## LiLa2RuO6 (space group P21/c)
PBEsol results
cell volume per atom: 12.0 Å^3/atom
lab value: volume = 12.20 Å³/atom (diffraction)

## Cu3Rh (space group P63/mmc)
PET-OMAD-S (machine-learned potential) results
cell volume per atom: 12.0 Å^3/atom

## Sc2MnAgC (space group P4/mmm), +0.75% shear strain between [001] and [110]
r²SCAN results
optical reflectivity at a wavelength of 589 nm: 38.68 %
real refractive index (589 nm): 2.583
extinction coefficient k at 589 nm: 2.002
real refractive index (193 nm): 1.545
extinction coefficient k at 193 nm: 1.877

## C10H24P2O4 (space group C2/m)
rVV10 results
conduction-band effective mass: 1.99 m_0

## Ba2Pb4HfO8 (space group I4/mmm)
HSE06 results
calculated minimum vertical band gap: 1.796 eV

## SbNS2F6 (space group C2/m), under 1 GPa pressure
rev-vdW-DF2 results
cell volume per atom: 15.9 Å^3/atom

## ZrSe2 (space group R-3m)
r2SCAN+rVV10 results
enthalpy of formation: -1.56 eV per atom

## C16H20Te2 (space group P-1)
r2SCAN+D3(BJ) results
remark: doubtful: two programs disagree under rVV10
conduction-band effective mass: 2.02 m_0

## RuO2 (space group C2/m)
MACE-MPA-0 (machine-learned potential) results
Hill shear modulus: 46.12 GPa
polycrystalline Young's modulus (Hill): 125.5 GPa
ν_VRH: 0.360
longitudinal acoustic velocity (polycrystalline average): 5.775 km s⁻¹
isotropic aggregate VS: 2.700 km s⁻¹
Debye temperature derived from elastic moduli: 399.3 K
lab value: RuO2 (P42/mnm): Debye temperature = 569 K (single crystal, calorimetric, T^3 term of specific heat)

## CsNaMnH6 (space group F-43m)
MACE-MPA-0 (machine-learned potential) results
cell volume per atom: 16.9 Å^3/atom

## Sc6CN2 (space group C2/m)
r²SCAN results
Debye temperature derived from elastic moduli: 543.5 K

## RbNa2Bi (space group Fm-3m)
WC results
enthalpy of formation: -0.45 eV per atom

## SrCaCd4Al4N8 (space group P1)
SevenNet-0 (machine-learned potential) results
lowest Γ-point phonon frequency excluding acoustic modes (imaginary reported as negative): 54.88 cm⁻¹

## PtPd2Zn6 (space group C2/m), -1.5% biaxial strain parallel to (001)
r²SCAN results
lattice constant a: 8.800 angstrom
unit-cell parameter b: 3.813 angstrom
unit cell dimension c: 8.065 angstrom
crystallographic density Dx: 10.60 g cm⁻³
mean nearest-neighbour distance: 2.586 angstrom
shortest center-to-vertex distance in the Pd coordination polyhedron: 2.570 angstrom

## SnAu2SbBi2 (space group Cm)
PBEsol results
lattice constant a: 7.956 angstrom
unit-cell parameter b: 4.623 angstrom
unit cell dimension c: 9.220 angstrom
crystallographic density Dx: 10.85 g cm⁻³
mean nearest-neighbour distance: 2.850 angstrom
angle β between the conventional lattice vectors a and c: 108.2 deg

## Cs2K2CdAsP (space group R-3m), ordered R-3m structure with 100% unlike-atom pairs
PET-OMAD-S (machine-learned potential) results
isotropic aggregate VS: 1.300 km s⁻¹
Debye temperature derived from elastic moduli: 126.4 K

## MgPtPd2 (space group P4/mmm)
HSE06 results
lowest Γ-point phonon frequency excluding acoustic modes (imaginary reported as negative): 120.7 cm⁻¹

## KPrCdSe3 (space group Cmcm)
PBEsol results
cell volume per atom: 29.2 Å^3/atom

## AgBi2S3Cl (space group P21/m), -1% biaxial strain parallel to (001)
PBEsol results
conduction-band effective mass: 0.33 m_0

## K2NiF4-type Ca2GeO4, +0.75% biaxial strain parallel to (001)
HSE06+BSE results
BSE refractive index at 589 nm: 2.025

## Ga4Al4P5As3 (space group Pmm2), under 8 GPa pressure
HSE06 results
remark: doubtful
extinction coefficient k at 193 nm: 3.043

## CsRbNaAs (space group P63mc), at 2 GPa
PBEsol results
remark: doubtful: two programs disagree under PBEsol
hole effective mass (harmonic mean over directions): 3.077 m_0

## Ti3Co2PtSi3 (space group Cm), +3% uniaxial strain along [001], other dimensions held
r²SCAN results
mean nearest-neighbour distance: 2.369 angstrom
shortest center-to-vertex distance in the Pt coordination polyhedron: 2.468 angstrom
largest Pt–ligand distance in the first coordination shell: 3.057 angstrom

## Au6InAl (space group P4/mmm)
HSE06 results
cell volume per atom: 17.7 Å^3/atom

## ZnAt2 (space group P63mc)
HSE06 results
calculated band gap Eg: 2.06 eV

## TiRhPtCu (space group Pmmm)
HSE06 results
calculated band gap Eg: 0.00 eV

## SnGe (space group F-43m)
GFN1-xTB (tight binding) results
cell volume per atom: 28.3 Å^3/atom

## Be2Zn2STe3 (space group Pmm2), under 2 GPa pressure
MACE-MPA-0 (machine-learned potential) results
cell volume per atom: 23.1 Å^3/atom

## SrIrCo (space group Imma)
r²SCAN results
crystallographic density Dx: 10.08 g cm⁻³
mean nearest-neighbour distance: 2.794 angstrom
lattice constant a: 5.484 angstrom
unit-cell parameter b: 5.589 angstrom
unit cell dimension c: 7.283 angstrom
average Co-site bond length (6 nearest neighbors): 2.714 angstrom

## MgO (space group R3m)
PBEsol results
absorption edge at α = 10 μm⁻¹: 4.245 eV
optical reflectivity at a wavelength of 589 nm: 8.130 %
real refractive index (589 nm): 1.798
extinction coefficient k at 589 nm: 0.000
real refractive index (193 nm): 1.980
extinction coefficient k at 193 nm: 0.400
lab value: MgO (Fm-3m): refractive index = 1.74 (mean index)

## AgAl2S4 (space group P-42m)
r²SCAN results
enthalpy of formation: -0.88 eV per atom

## WSeTe (space group P1)
rev-vdW-DF2 results
lattice constant a: 6.776 angstrom
unit-cell parameter b: 6.994 angstrom
unit cell dimension c: 7.642 angstrom
crystallographic density Dx: 8.990 g cm⁻³
mean nearest-neighbour distance: 2.625 angstrom